Computed values

* orthorhombic Mo3Nb in Cmmm, no. 65: PET-OMAD-S (machine-learned potential) incompressibility 231 GPa
* β-Si3N4, started as P63: DFT-PBEsol min. optical phonon freq. at Γ (imag. as negative) 174.3 cm⁻¹, average κ_L at 300 K 155.9 W/m·K, phonon thermal conductivity perpendicular to the c-axis at 300 K 103.9 W/m·K, κ_L,c(300 K) 259.9 W/m·K, directionally averaged lattice thermal conductivity at 300 K without isotope scattering 162.8 W/m·K [measured: thermal conductivity 20 W/(m K) (ceramic, 298 K, hot-pressed 1900 °C, 4 wt% Y2O3 additive), thermal conductivity 69 W/(m K) (in the basal plane, 300 K), thermal conductivity 180 W/(m K) (β, along c, individual grain in sintered ceramic, thermoreflectance microscopy)]
* tetragonal TaHfC2 in P4/mmm, no. 123, 1 + 1 superlattice: DFT-r2SCAN enthalpy of formation -0.96 eV/atom
* rock-salt BP: DFT-PBEsol density of states N(E) averaged over approximately E_F ± 0.2 eV 0.375 states/eV per atom, average Fermi velocity 10.92 10⁵ m/s, total energy per atom referenced to the zinc-blende (B3) structure 983.0 meV/atom
* cubic FeNbAs in F-43m, no. 216: DFT (LDA) elastic tensor component C44 101.9 GPa, Poisson's ratio ν_H in the Hill approximation 0.289, polycrystalline P-wave velocity 6.523 km s⁻¹, polycrystalline transverse sound velocity 3.551 km s⁻¹, Debye temperature from elastic constants 482.8 K
* Mg2Si in Fm-3m, +3% uniaxial strain along [111], other dimensions held: DFT (LDA) (remark: doubtful: the gap is so narrow that the bands may be crossed or inverted) calculated E_g^dir 1.502 eV [measured: unstrained Mg2Si (Fm-3m): smallest direct gap 2.17 eV]
* K in Im-3m: optB88-vdW V/N 61.9 A^3/atom [measured: volume 71.77 Å³/atom (66 K, diffraction)]
* rhombohedral In2PSb in R-3m, no. 166: PET-OMat-S (machine-learned potential) enthalpy of formation 0.02 eV/atom